Calculated properties

* HfZr₂CrC₄ in P-1, chemically ordered, C2/m: HSE theoretical band gap 0.00 eV
* WMo₃S₂Te₆ in Imm2: MS2 theoretical band gap 0.59 eV
* MgSn₃O₄ in P4mm: rev-vdW-DF2 theoretical band gap 0.72 eV
* RuRh₄Ni₅ in P3m1, under biaxial strain of +2.25% in the (0001) plane: r2SCAN-L theoretical band gap 0.00 eV
* AuAgBr5 in C2/m: HSE06+D3(BJ) theoretical band gap 0.00 eV
* YCuP₂Te₆ in P-31c: HLE16 theoretical band gap 0.69 eV
* Cd₃MgS₃Te in Amm2: HSE theoretical band gap 0.34 eV
* MgGeN2 in R-3m, +0.5% uniaxial strain along [1-100]: r²SCAN theoretical band gap 3.02 eV; vs measured: MgGeN2 (Pna21): band gap 4.28 eV (film, optical transmittance)
* Rh2Al3 in P-3m1: r²SCAN theoretical band gap 0.00 eV
* C16H28AgN2O2 in C2/c: CAM-B3LYP (remark: doubtful: the cells may be in different spin or electronic states, so their differences needn't come from the stated change) theoretical band gap 1.79 eV
* Zr₂Pt₂Se₇Te in P3m1, strained +3.6% in shear between [1-100] and [11-20]: LDA theoretical band gap 0.00 eV
* Cu₃AgGe₂S₄Se₂ in P1: HSE theoretical band gap 1.30 eV
* BeZnGe₂N₄ in I-4: HSE theoretical band gap 3.92 eV
* HfGeSi4N8 in Pm: GFN1-xTB (tight binding) theoretical band gap 2.12 eV
* ScZr₃Cu₄ in I4/mmm, 50% unlike-species pairs, I4/mmm ordering: GGA-PBEsol theoretical band gap 0.00 eV
* Ir₃Si₂ in P-3m1, under biaxial strain of -2% in the (0001) plane: LDA (VWN) theoretical band gap 0.00 eV
* Al₅Sb₃Se₃ in Pmm2, +0.8% uniaxial deformation along [010]: RS-DDH theoretical band gap 1.48 eV
* Cu₂Ge₂SSe₃ in Cmmm: PBEsol+D3(BJ) theoretical band gap 0.00 eV
* CSi₅ in R32, under biaxial strain of +0.5% in the (0001) plane: HSE theoretical band gap 0.77 eV
* C4H5ClN2O4 in P21/c, at 4.5 GPa: HSE06+D3 theoretical band gap 4.84 eV
* Te₂SeSO₈ in Cm, +1% strain along [010], no Poisson relaxation: MN15 theoretical band gap 5.95 eV
* Ga₃AlP₂SbAs in P1, 2 GPa: HSE theoretical band gap 1.10 eV
* Sn₈S₄SeTe₃ in C2/m: r²SCAN theoretical band gap 0.00 eV
* L12 TiPd₃ in Pm-3m, under biaxial strain of -1% in the (111) plane: optPBE-vdW theoretical band gap 0.00 eV